Compound & Symmetry & Case & experiment & Theory & Remark & Result \\
\hline
Ba4Sn3O10 & I4/mmm & - & - & rigid-ion Morse (force field) & - & elastic stiffness coefficient c44 48.55 GPa; ν_VRH 0.281; longitudinal sound speed in the polycrystalline material 5.532 km/s; S-wave velocity of the polycrystalline material 3.053 km/s; Debye temperature from elastic constants 410.6 K \\
Sc3Pd2Ni & P4/mmm & -3% uniaxial strain parallel to [110] & - & optB88-vdW & - & V/N 17.0 Å³/atom \\
Mg2CdZn3S6 & P3m1 & - & - & DD-RSH-CAM & - & computed VBM–CBM gap 2.14 eV \\
SiGe & Pmma & - & - & r2SCAN & - & longest Si bond length in the first coordination shell 2.401 angstrom \\
PdGaO2 & R-3m & - & - & r2SCAN & - & ΔEf -1.43 eV/atom \\
RbCd2BO3BrCl & R3 & - & - & SevenNet-l3i5 (machine-learned potential) & - & ΔEf -1.68 eV/atom \\
W2CoCu & Pmm2 & - & - & PET-OMat-S (machine-learned potential) & - & ΔEf 0.22 eV/atom \\
Na5H4F & R-3m & - & - & mTASK & - & harmonic mean of the directional hole effective masses 3.840 mₑ \\
YNbO4 & C2/m & - & YNbO4 (C2/c): volume = 12.36 Å³/atom (diffraction) & r2SCAN+rVV10 & - & V/N 15.2 Å³/atom \\
As3PTe6 & Cm & - & - & LDA & doubtful: it includes the strain energy of another functional's geometry & As2Te3–P2Te3 mixing energy (C2/m endmembers as reference) 5.462 meV per atom \\
CdAlAsSe & R3m & - & - & r2SCAN & - & ΔEf -0.68 eV/atom \\
Cd2Zn3S2Se3 & R3m & (11-20) plane strained biaxially by -2% & - & PET-OMAD-S (machine-learned potential) & without LO-TO splitting & maximum zone-center phonon frequency (no LO-TO splitting) 332 1/cm \\
RbKO2 & C2/c & +2.25% uniaxial strain along [001], other dimensions held & - & r2SCAN & without LO-TO splitting & maximum zone-center phonon frequency (no LO-TO splitting) 830 1/cm \\
La2LuY3Bi6 & C2/m & - & - & r2SCAN & - & average distance between La and its 6 nearest neighbours 3.273 angstrom; average distance between Lu and its 6 nearest neighbours 3.173 angstrom \\
Rb2ZrCl4Br2 & I4/m & - & - & PET-OMat-S+D3(BJ) (machine-learned potential) & - & elastic stiffness coefficient c44 6.25 GPa; ν_VRH 0.312; longitudinal sound speed in the polycrystalline material 2.494 km/s; S-wave velocity of the polycrystalline material 1.304 km/s; Debye temperature from elastic constants 138.3 K \\
In5Al3As4Sb4 & R3m & - & - & HSE06 & - & computed minimum direct band gap 0.159 eV \\
VAu4 & I4/mmm & +3% biaxial strain in the (001) plane & - & r2SCAN & without LO-TO splitting & maximum zone-center phonon frequency (no LO-TO splitting) 237 1/cm \\
NaLiIn2Se4 & I-4 & - & - & PET-OMAD-S+D3(BJ) (machine-learned potential) & - & GH 6.40 GPa; E_Hill 18.09 GPa; elastic stiffness coefficient c11 43.43 GPa; elastic stiffness coefficient c12 28.87 GPa; elastic stiffness coefficient c13 32.24 GPa; elastic stiffness coefficient c33 36.17 GPa \\
MgZrN2 & R-3m & - & - & HSE06 & - & computed VBM–CBM gap 2.08 eV \\
TaCu3 & Pm-3m & - & - & HSE12 & - & V/N 13.9 Å³/atom \\
GaInNAs & Pmn2_1 & (001) plane strained biaxially by -1% & - & PBEsol & - & softest optical mode frequency at q = 0 (negative if unstable) 66.75 1/cm \\
RhSc3S6 & R-3 & - & - & HSE06 & - & ΔEf -1.70 eV/atom \\
LiAg3In2Cl6 & C2 & - & - & r2SCAN & - & V/N 24.9 Å³/atom \\
Zr5Te & Cmmm & at a pressure of 8 GPa & - & HSE06 & - & softest optical mode frequency at q = 0 (negative if unstable) -69.19 1/cm \\